Computed values

compound & space group & functional & result & observed \\
\hline
In1 La3 S6 & R3, No. 146 & SevenNet-0 (machine-learned potential) & volume 27.8 Å³ per atom & In1 La3 S6 (P21212): volume = 24.05 Å³/atom (diffraction) \\
B19 TiAu & Pmma & DFT (LDA) & density of states within about 0.2 eV of the Fermi level 1.174 states/eV per atom; mean Fermi velocity 2.759 10⁵ m/s; spin polarisation near the Fermi level 2.21 %; largest spin moment on one atom 0.176 μB & ordered moment = 0.15 μB (orthorhombic Pmma, for Ti, neutron diffraction) \\